Nb5Mn [Cmmm] by MACE-MPA-0 (machine-learned potential) (remark: without LO-TO splitting) -> highest Γ-point phonon frequency 244 cm⁻¹
3R-MoSe2, uniaxial strain ε = -2% along [11-20] by r2SCAN+D3(BJ) (remark: without LO-TO splitting) -> highest Γ-point phonon frequency 356 cm⁻¹; vs measured: MoSe2 (2H, P63/mmc): highest zone-centre phonon = 353 cm⁻¹ (few layers, film, 2 layers, 300 K, confocal Raman)
VRh [Cmmm], +3% biaxial strain in the (100) plane by DFT (PBEsol) (remark: without LO-TO splitting) -> highest Γ-point phonon frequency 318 cm⁻¹
InMgBi [F-43m], pressurized to 3 GPa by HSE03 (remark: without LO-TO splitting) -> highest Γ-point phonon frequency 156 cm⁻¹
La2Pt3Si [Pmm2] by r2SCAN meta-GGA (remark: without LO-TO splitting) -> highest Γ-point phonon frequency 356 cm⁻¹
Rh6CuNiAl4 [I4/mmm], -0.75% biaxial strain parallel to (100) by DFT (PBEsol) (remark: without LO-TO splitting) -> highest Γ-point phonon frequency 379 cm⁻¹
Ta2V2CN [Pm] by DFT (PBEsol) (remark: without LO-TO splitting) -> highest Γ-point phonon frequency 703 cm⁻¹
LiRh2NiC [P4/mmm] by MACE-MPA-0 (machine-learned potential) (remark: without LO-TO splitting) -> highest Γ-point phonon frequency 517 cm⁻¹